DFT results

We ran r2SCAN meta-GGA on zircon-type LaVO₄ (under uniaxial strain of -1% in the [100] direction) and found that its average volume per atom is 15.1 A^3/atom. In experiments on unstrained LaVO4 (P21/c), the volume is 13.90 Å³/atom (293 K, diffraction).